{"compound": "orthorhombic WHf2N3", "space_group": "No. 71", "system": "on the lattice of Hf2CrN3", "method": "HSE06 hybrid DFT", "calculated band gap [eV]": 0.00}
{"compound": "trigonal LaCaNaH6", "space_group": "No. 143", "method": "r2SCAN meta-GGA", "calculated band gap [eV]": 3.56}
{"compound": "tetragonal TiTa2Mg2", "space_group": "No. 139", "method": "WC", "calculated band gap [eV]": 0.00}
{"compound": "monoclinic Nb4W", "space_group": "No. 12", "method": "HSE06 hybrid DFT", "calculated band gap [eV]": 0.00}
{"compound": "cubic LiCsSO4", "space_group": "No. 216", "method": "HSE06 hybrid DFT", "calculated band gap [eV]": 7.08}
{"compound": "rhombohedral BiCsSTe", "space_group": "No. 160", "method": "r2SCAN meta-GGA", "calculated band gap [eV]": 1.60}
{"compound": "tetragonal ZnTi", "space_group": "No. 123", "method": "LDA (VWN)", "calculated band gap [eV]": 0.00}
{"compound": "hexagonal CaI2", "space_group": "No. 189", "method": "HSE06 hybrid DFT", "calculated band gap [eV]": 3.85, "lab value": "CaI2 (P-3m1): band gap = 6.0 eV"}
{"compound": "hexagonal BaO", "space_group": "No. 194", "system": "at 2 GPa", "method": "M08-HX", "calculated band gap [eV]": 4.96, "lab value": "BaO (Fm-3m) at ambient pressure: band gap = 3.9 eV"}
{"compound": "tetragonal Zn4Pt3Rh", "space_group": "No. 123", "method": "GAM", "calculated band gap [eV]": 0.00}
{"compound": "Ag2Li2SrP2", "space_group": "R-3m", "method": "HSE06 hybrid DFT", "calculated band gap [eV]": 0.95}
{"compound": "CoPdO2 delafossite", "system": "-1.6% biaxial strain in the (10-10) plane", "method": "PBEsol+DMFT", "calculated band gap [eV]": 0.00, "lab value": "unstrained CoPdO2 (R-3m): band gap = 0 eV (a metal, no gap)"}
{"compound": "tetragonal InGa3P2Bi2", "space_group": "No. 115", "method": "HSE06 hybrid DFT", "calculated band gap [eV]": 0.00}
{"compound": "tetragonal NiSi", "space_group": "No. 129", "system": "on the lattice of PdSi", "method": "PBEsol+DMFT", "calculated band gap [eV]": 0.00, "lab value": "unstrained NiSi (Pnma): band gap = 0 eV (a metal, no gap)"}
{"compound": "tetragonal Al3NiLa", "space_group": "No. 107", "method": "HSE06 hybrid DFT", "calculated band gap [eV]": 0.00}
{"compound": "Pb7Se6Te", "space_group": "R3m", "method": "HSE06 hybrid DFT", "calculated band gap [eV]": 1.18}
{"compound": "trigonal Zn2HgCd5S8", "space_group": "No. 156", "method": "DD-PBE0", "calculated band gap [eV]": 1.86}
{"compound": "stannite ZnCu2GeSe4", "space_group": "No. 121", "system": "+1.8% shear strain between [001] and [100]", "method": "HSE06 hybrid DFT", "calculated band gap [eV]": 0.90, "lab value": "unstrained ZnCu2GeSe4 (phase not stated): band gap = 1.57 eV (300 K, direct, average or recommended value)"}
{"compound": "cubic Cu3AsSe4", "space_group": "No. 215", "system": "at 1 GPa", "method": "GGA-PBEsol", "calculated band gap [eV]": 0.00, "lab value": "Cu3AsSe4 (I-42m) at ambient pressure: band gap = 0.88 eV (298 K)"}
{"compound": "rhombohedral Cs3PS3", "space_group": "No. 160", "system": "-0.75% uniaxial strain along [1-100]", "method": "DD-RSH-CAM", "calculated band gap [eV]": 4.28}
{"compound": "tetragonal Al2ZnCuAu2Hf2", "space_group": "No. 115", "method": "r²SCAN+SOC", "calculated band gap [eV]": 0.00}
{"compound": "cubic AgRu", "space_group": "No. 221", "method": "HSE06 hybrid DFT", "calculated band gap [eV]": 0.00}
{"compound": "BeGaAlSe4", "space_group": "I-4", "system": "-0.8% biaxial strain in the (001) plane", "method": "HSE06 hybrid DFT", "calculated band gap [eV]": 2.85}
{"compound": "tetragonal Cu3RhPt2", "space_group": "No. 123", "method": "vdW-DF2", "calculated band gap [eV]": 0.00}
{"compound": "monoclinic Au2Sr4AsP", "space_group": "No. 10", "system": "on the lattice of Ba4Au2AsP", "method": "HSE06 hybrid DFT", "calculated band gap [eV]": 1.20}
{"compound": "tetragonal NiPdGe", "space_group": "No. 129", "system": "-0.75% biaxial strain in the (110) plane", "method": "r2SCAN meta-GGA", "calculated band gap [eV]": 0.00}
{"compound": "trigonal Al4As3Sb", "space_group": "No. 156", "system": "on the lattice of Ga4As3Sb", "method": "B1WC", "calculated band gap [eV]": 1.43}
{"compound": "trigonal Sn2Ca", "space_group": "No. 164", "system": "+4.5% uniaxial strain along [11-20], other dimensions held", "method": "r2SCAN meta-GGA", "calculated band gap [eV]": 0.00}
{"compound": "trigonal GaBAs2", "space_group": "No. 156", "system": "+1.2% biaxial strain in the (0001) plane", "method": "HSE03", "calculated band gap [eV]": 0.60}
{"compound": "trigonal ZnLiNaS2", "space_group": "No. 156", "method": "GW (G0W0@PBE)", "calculated band gap [eV]": 3.47, "lab value": "ZnLiNaS2 (alloy, P-3m1): band gap = 3.41 eV (UV-Vis transmission)"}
{"compound": "hexagonal GeSiC2", "space_group": "No. 187", "system": "+1.5% uniaxial strain along [1-100]", "method": "HSE06+D3(BJ)", "calculated band gap [eV]": 2.24}
{"compound": "monoclinic Cd2MgAsClI2", "space_group": "No. 6", "method": "PBEsol+U", "calculated band gap [eV]": 0.99}